Computed values

r²SCAN predicts that V₂Mn₄BeB₂ (#140) has an average volume per atom of 10.3 Å3/atom.
HSE06 gives Tl2Nb2O7 (Imma) an average volume per atom of 13.6 Å3/atom.
PBE gives NbSe₂I₂ (#2) an average volume per atom of 35.6 Å3/atom.
r2SCAN+rVV10 predicts that LiV₂F₆ (#163) has an average volume per atom of 10.7 Å3/atom.
r²SCAN predicts that AlOCl (#87) has an average volume per atom of 15.7 Å3/atom. Experimentally, AlOCl (Pmmn) has a volume of 16.71 Å³/atom (diffraction).
HSE06 predicts that Sr₃GeO₅ (#130) has an average volume per atom of 15.9 Å3/atom.
r²SCAN gives W3Re4B3 (P63mc) an average volume per atom of 12.3 Å3/atom.
r²SCAN gives NiAlSi (#139) an average volume per atom of 13.8 Å3/atom.
r2SCAN+U+rVV10 gives FeBr₂·2H₂O (#8) an average volume per atom of 15.2 Å3/atom.
r2SCAN+U gives LiNiCrO₃ (#12) an average volume per atom of 8.9 Å3/atom.
PBEsol predicts that LaCoH₃ (#63) has an average volume per atom of 10.6 Å3/atom.
r2SCAN+U+rVV10 gives WMoCl₆ (#146) an average volume per atom of 24.1 Å3/atom.